Simulation summary

Within PBEsol, the neutral yttrium vacancy (next to 4 Zn) in ZnAgY₄ (P4/mmm) (24-atom simulation cell, with respect to the elemental phases) is found to have a formation enthalpy of 1.9 eV.

Cu₅AuPt₂ (I4/mmm) was studied in PBEsol, where its N(E) within ~0.4 eV of EF equals 0.438 states/eV per atom.

NiCu2Zn3 (P-3m1) was studied in BEEF-vdW, where its N(E) within ~0.4 eV of EF equals 0.357 states/eV per atom.

The (112̄0) surface of Al₃RhS₆ (R3̄) (film thickness 6.0 Å) was studied in HSE06, where its theoretical smallest direct gap equals 1.385 eV.

In the lab, bulk Cd2Cu2Ba2S5 (C2/m) shows a band gap of 2.21 eV (UV-vis diffuse reflectance). The (100) surface of Cd₂Cu₂Ba₂S₅ (C2/m) (film thickness 13.2 Å) was studied in HISS+SOC, where its theoretical bandgap equals 2.7 eV.

The neutral calcium vacancy in MoCaSr₂N₄ (Pmn2₁) (calculated in a cell of 32 atoms) was studied in PBEsol, where its total spin magnetic moment of the cell equals 2 Bohr magnetons and its maximum spin magnetic moment on a single atom equals 0.205 Bohr magnetons.

The (10-10) surface of EuHgPb (P63mc) (4.3 Å film) was studied in PBEsol+SOC, where its maximum spin magnetic moment on a single atom equals 6.637 Bohr magnetons and its maximum absolute m_orb over all atomic sites equals 0.229 Bohr magnetons.

A strontium-for-niobium substitution in monoclinic NbYO₄ (1/4 substitution) was studied in LDA (remark: doubtful: it includes the strain energy of another functional's geometry), where its substitutional energy equals 8.4 eV.

Within PET-OMat-S (machine-learned potential), In₄Ni₂Mg (R3̄m) is found to have an enthalpy of formation of -0.1 eV per atom.

Within r2SCAN, cinnabar-type HgTe is found to have an a-axis lattice constant of 4.683 Å and a c-axis lattice parameter of 10.41 Å.

Hf5Ru4Ni (P4/mmm) was studied in r²SCAN+rVV10, where its N(E) within ~0.2 eV of EF equals 0.566 states/eV per atom.

Within r2SCAN, BaFeCoP2 (I-4m2) (remark: without LO-TO splitting) is found to have a highest Γ-point phonon frequency of 412 1/cm.

Within HISS, the (112̄0) surface of AlZnAsS (R3m) (film thickness 5.9 Å) is found to have a theoretical bandgap of 2.1 eV.

Within PET-OMAD-S (machine-learned potential), the (110) surface of MgYScAl (F-43m) (10.0 Å film) is found to have an E_surf of 1.1 J/m^2.

Within HSE06, Sc₈C₄N (R3̄m) (remark: doubtful: the average over energy may be far from the value at the Fermi level itself, and can even change the other way) is found to have a N(E) within ~0.4 eV of EF of 0.393 states/eV per atom.

NaCl-type PuS was studied in LDA, where its N(E) within ~0.4 eV of EF equals 2.792 states/eV per atom, its spin polarization near the Fermi level equals 85.81 % and its maximum spin magnetic moment on a single atom equals 4.764 Bohr magnetons.